First-principles data

- AsGa2In2P3 (space group Pmm2), +1% [100] uniaxial strain: PET-OMAD-S (machine-learned potential) mean atomic volume 23 Å^3/atom
- Cd2MoO8W (space group P2), +1.2% [001] uniaxial strain: MACE-MPA-0 (machine-learned potential) mean atomic volume 13 Å^3/atom
- GdGe2Ru2 (space group I4/mmm), biaxial ε∥ = +1%, (001) plane: PBEsol mean atomic volume 18 Å^3/atom
- CHfN3Zr3 (space group R3m), biaxial ε∥ = -1.2%, (0001) plane: PBE mean atomic volume 12 Å^3/atom
- L12 Al3Y: PBEsol mean atomic volume 19 Å^3/atom
- Cd3Se2Te (space group P3m1), +1.5% [0001] uniaxial strain: PET-MAD-S 1.6 (machine-learned potential) mean atomic volume 31 Å^3/atom
- InAl3O6 (space group R3), R3 order with 50% unlike pairs: PBE mean atomic volume 10 Å^3/atom
- ordered Cd0.5Hg0.5S (space group P3m1), -1% [11-20] uniaxial strain: Stillinger-Weber (force field) mean atomic volume 25 Å^3/atom
- NbW (space group Cmmm), +1.5% [010] uniaxial strain: PBEsol mean atomic volume 16 Å^3/atom
- N5Nb2Ti2V (space group I4mm): PET-OMat-S (machine-learned potential) mean atomic volume 10 Å^3/atom
- monoclinic BaBiO3 (space group C2/m), biaxial ε∥ = +1.2%, (010) plane: PBEsol mean atomic volume 17 Å^3/atom; vs measured: unstrained BaBiO3 (C2/m): volume = 16.35 Å³/atom (diffraction)
- Ag3Sn (space group Pm-3m): SevenNet-l3i5 (machine-learned potential) mean atomic volume 20 Å^3/atom; vs measured: Ag3Sn (Pmmn): volume = 18.49 Å³/atom (diffraction)
- B1 LuTe: r²SCAN mean atomic volume 27 Å^3/atom; vs measured: volume = 26.48 Å³/atom (diffraction)
- Co4PtSi10 (space group C2/m): GFN1-xTB (tight binding) mean atomic volume 14 Å^3/atom
- cubic O3SrTi (space group Pm-3m), +0.5% [111] uniaxial strain: SevenNet-l3i5 (machine-learned potential) mean atomic volume 12 Å^3/atom; vs measured: unstrained O3SrTi (Pm-3m): volume = 11.85 Å³/atom (diffraction)
- GeMnO3 (space group R3c), under 10 GPa pressure: PET-OMat-S (machine-learned potential) (remark: not the ground state) mean atomic volume 10 Å^3/atom; vs measured: GeMnO3 (Pbca) at ambient pressure: volume = 12.07 Å³/atom (diffraction)
- Ba2O6TiZr (space group Fm-3m), under 15 GPa pressure: rigid-ion Morse (force field) mean atomic volume 13 Å^3/atom
- Ag3KSe2 (space group C2/m), biaxial ε∥ = +3%, (010) plane: PET-OMAD-S (machine-learned potential) mean atomic volume 24 Å^3/atom; vs measured: unstrained Ag3KSe2 (C2/m): volume = 23.98 Å³/atom (diffraction)
- BrCsI2Sn (space group Imma), ordered C2/m structure: PBE mean atomic volume 48 Å^3/atom
- Ba2FeO6Ta (space group P4/mmm), (110)-layered antiferromagnetic order: PBE mean atomic volume 14 Å^3/atom
- Se4TaTi (space group P-3m1): r2SCAN+rVV10 mean atomic volume 22 Å^3/atom
- tetragonal GeO2, under 5 GPa pressure: r2SCAN+D3(BJ)-ATM mean atomic volume 9 Å^3/atom; vs measured: GeO2 (P42/mnm) at ambient pressure: volume = 9.23 Å³/atom (diffraction)
- K2LiOs2O6 (space group R-3): PBE mean atomic volume 14 Å^3/atom
- GeN2Zn (space group P3m1): PBE mean atomic volume 12 Å^3/atom; vs measured: GeN2Zn (Pna21): volume = 11.40 Å³/atom (diffraction)